Simulation summary

[PBEsol] L12 Ga₃Sc (No. 221), ε_biax = -2.25% in the (111) plane: volume per atom = 16 Å³/atom [experiment: unstrained Ga3Sc (Pm-3m): volume 17.17 Å³/atom (diffraction)]
[PET-OMAD-S (machine-learned potential)] TiNaS₂ (No. 166): Voigt–Reuss–Hill shear modulus = 39.00 GPa, aggregate Young's modulus Y (VRH) = 97.13 GPa, elastic tensor component C11 = 125.0 GPa, elastic tensor component C12 = 31.07 GPa, elastic tensor component C13 = 39.39 GPa, elastic tensor component C33 = 103.2 GPa
[mBJ] Mg₂BaAs₂ (No. 164), in the unit cell of BaMg₂Sb₂: hole effective mass (harmonic mean over directions) = 0.345 m_e
[PET-OMAD-S (machine-learned potential)] hcp Re (P63/mmc), at 8 GPa: B0 = 364 GPa [experiment: Re (P63/mmc) at ambient pressure: bulk modulus 365 GPa (polycrystal, 298 K)]
[PET-OMAD-S (machine-learned potential)] hexagonal ReB₂, uniaxial strain ε = +0.5% along [0001]: volume per atom = 9 Å³/atom [experiment: unstrained ReB2 (P63/mmc): volume 9.08 Å³/atom (diffraction)]
[r²SCAN] delafossite CuLaO₂ (No. 166): a-axis length = 3.846 Å, c-axis lattice parameter = 16.95 Å, mass density = 5.382 g cm⁻³, mean nearest-neighbour distance = 1.964 Å [experiment: a = 3.833, c = 17.092 Å (delafossite)]
[PBEsol] tetragonal MgH₂, P = 2.5 GPa: volume per atom = 10 Å³/atom [experiment: MgH2 (P42/mnm) at ambient pressure: volume 10.27 Å³/atom (diffraction)]
[SevenNet-0+D3(BJ) (machine-learned potential)] Al₃GaN₄ (No. 121), ε_biax = -1.5% in the (100) plane: strain-induced change in total energy = 3.618 meV atom⁻¹, mean biaxial stress (tension positive) = -3.691 GPa
[SevenNet-0 (machine-learned potential)] δ-Ni₂Al₃, uniaxial strain ε = +2% along [0001]: volume per atom = 14 Å³/atom
[GW (G0W0 from PBEsol)] wurtzite BN, +1.6% (112̄0) biaxial strain, out-of-plane dimension fixed: theoretical smallest direct gap = 10.07 eV [experiment: BN (hexagonal (layered), P63/mmc): smallest direct gap 6.42 eV (film, 300 K, photocurrent excitation spectroscopy)]
[PBEsol] Sr4SeO3 (Pm-3m): formation energy = -2.3 eV per atom
[PBEsol] LaAg (No. 221): DOS within ~0.2 eV of EF = 1.047 states/eV per atom, mean Fermi velocity ⟨vF⟩ = 4.761 10⁵ m/s, elastic tensor component C11 = 62.70 GPa, elastic tensor component C12 = 55.10 GPa, elastic tensor component C44 = 24.48 GPa, Drude plasma energy ħω_p averaged over directions = 5.215 eV [experiment: C11 60.3 GPa (270 K, elastic constant measurement), C12 43.2 GPa (270 K, elastic constant measurement), C44 20.9 GPa (270 K, elastic constant measurement)]
[PBEsol] InBNSb (No. 160): formation energy = 0.1 eV per atom
[PBEsol] antifluorite Li₂Te, uniaxial strain ε = +2.4% along [111]: frequency of the lowest Γ-point optical mode (negative values denote imaginary frequencies) = 238.3 cm^-1, average lattice thermal conductivity at 300 K = 7.063 W/m-K, lattice thermal conductivity perpendicular to the c axis at 300 K = 7.075 W/m-K, lattice thermal conductivity parallel to c (300 K) = 7.040 W/m-K, isotropic average of the lattice thermal conductivity tensor at 300 K in the absence of isotopic disorder = 7.540 W/m-K
[PBEsol] antifluorite Na2Se (Fm-3m), at 2 GPa: Voigt–Reuss–Hill shear modulus = 16.04 GPa, aggregate Young's modulus Y (VRH) = 41.58 GPa, elastic tensor component C11 = 54.91 GPa, elastic tensor component C12 = 23.51 GPa, elastic tensor component C44 = 16.27 GPa
[optB88-vdW] BAlNP (No. 25): DOS within ~0.2 eV of EF = 0.180 states/eV per atom, mean Fermi velocity ⟨vF⟩ = 7.913 10⁵ m/s
[PET-OMat-S (machine-learned potential)] W₃Ta (No. 123): formation energy = -0.1 eV per atom
[PET-OMAD-S (machine-learned potential)] AlBN2 (R3m), -3% biaxial strain in the (11-20) plane: volume per atom = 8 Å³/atom
[PBEsol] Al₆P₅N (No. 157): static dielectric constant ε0 = 11
[PBEsol] PtPbSeTe (No. 160): volume per atom = 25 Å³/atom
[PET-OMAD-S (machine-learned potential)] NiAs-type TiAs (No. 194) (remark: without LO-TO splitting): highest-frequency Γ mode without LO–TO splitting = 280 cm^-1
[r²SCAN] Al₅RuW₂ (No. 123): a-axis length = 3.797 Å, c-axis lattice parameter = 8.200 Å, mass density = 8.479 g cm⁻³, mean nearest-neighbour distance = 2.685 Å
[PBEsol] AlBP2 (P-4m2), -2.25% biaxial strain in the (110) plane, other dimensions held (remark: without LO-TO splitting): highest-frequency Γ mode without LO–TO splitting = 694 cm^-1
[r²SCAN] breithauptite (NiSb) (No. 194), uniaxial strain ε = +3% along [0001]: DOS within ~0.2 eV of EF = 0.427 states/eV per atom, mean Fermi velocity ⟨vF⟩ = 6.931 10⁵ m/s, Drude plasma energy ħω_p averaged over directions = 6.500 eV, intraband plasma energy for polarisation parallel to the basal plane = 6.593 eV, Drude ħω_p (c-axis component) = 6.310 eV, ⟨ρλ⟩ (orientational average) = 10.01 10⁻¹⁶ Ω m²